r²SCAN+rVV10 run on trigonal Cd1 I1 (P-3m1) finished: theoretical energy band gap = 2.17 eV
r2SCAN run on ScZr2Co4Ge2Si2 (Immm) finished: bulk modulus B_0 = 146 GPa
r2SCAN run on (110)-oriented monoclinic Au3 Hf2 Na1 O6 surface (C2/m) finished: surface formation energy = 0.83 J m-2
r2SCAN run on trigonal Al6 Gd5 La1 O18 (P321) (remark: the magnetic order is undecided) finished: net magnetic moment μ = 0.23 Bohr magnetons per atom
r²SCAN+rVV10 run on orthorhombic As1 Pt1 Sb1 (Pbca) finished: net magnetic moment μ = 0.00 Bohr magnetons per atom
r²SCAN+rVV10 run on hexagonal C24 In1 La3 (P-6m2) finished: ΔE_f = -0.07 eV per atom
r2SCAN run on Ti4W6O25 (Cmcm) finished: ΔE_f = -2.59 eV per atom
HSE06 run on monoclinic Cd1 O24 Si12 (Pm) finished: theoretical min. direct gap = 4.31 eV, theoretical electronic band gap E_g with SOC included = 3.86 eV
r2SCAN run on (22-1)-oriented triclinic B1 Nb11 Si11 Ta1 surface (P1) finished: surface formation energy = 1.51 J m-2
r²SCAN+rVV10 run on orthorhombic Cs2 Te3 Ti1 (Cmcm) finished: D_calc = 4.62 g/cc, E_hull (compound itself excluded from the hull) = -25 meV/atom, E_coh = 3.47 eV per atom
HSE06 run on GdSn22TaO48 (Cmm2) finished: theoretical energy band gap = 3.03 eV
r2SCAN run on trigonal Co3 Ge1 Mn2 (P-3m1) finished: net magnetic moment μ = 1.50 Bohr magnetons per atom
r2SCAN run on (10-1)-oriented monoclinic As1 Ga2 Ge9 Ta6 surface (C2) finished: workfunction = 4.37 eV
r2SCAN run on orthorhombic ordered CdSe₀.₇₅S₀.₂₅ (Pmn2₁) finished: G = 15 GPa, E = 42 GPa
r²SCAN+rVV10 run on α-PbO2-type germanium(IV) oxide (Pbcn) finished: bulk modulus B_0 = 269 GPa; vs expt.: bulk modulus 256 GPa (powder, diamond-anvil X-ray diffraction)
G₀W₀@r²SCAN run on monoclinic ordered GeSe₀.₅S₁.₅ (P2/c) finished: theoretical fundamental band gap from G₀W₀ = 2.09 eV
r2SCAN run on hexagonal Ga2 K1 Mo6 N9 (P-6m2) finished: net magnetic moment μ = 0.00 Bohr magnetons per atom
r2SCAN run on orthorhombic La1 Pd1 Sc1 (Amm2) finished: D_calc = 6.41 g/cc, E_hull (compound itself excluded from the hull) = 96 meV/atom, E_coh = 4.55 eV per atom, DOS at the Fermi level = 0.75 per eV per atom
r²SCAN+rVV10 run on La3WO6Cl3 (P63/m) finished: net magnetic moment μ = 0.00 Bohr magnetons per atom
r²SCAN+rVV10 run on (0001)-oriented trigonal Ag1 Cd1 Te3 Zn1 surface (P-3m1) finished: workfunction = 6.21 eV
OFR2 run on tetragonal Be1 Zn2 (P4/mmm) finished: D_calc = 5.78 g/cc, DOS at the Fermi level = 0.20 per eV per atom
PBEsol run on (001)-oriented orthorhombic Ca1 Ga4 La3 surface (Pmmn), same facet, different termination finished: surface formation energy = 0.61 J m-2
r²SCAN+rVV10 run on orthorhombic Cl2 F5 La1 Pb2 (Cmcm) finished: ΔE_f = -3.02 eV per atom
r²SCAN+rVV10 run on Ag2MgGeS4 (I-4) finished: G = 14 GPa, E = 40 GPa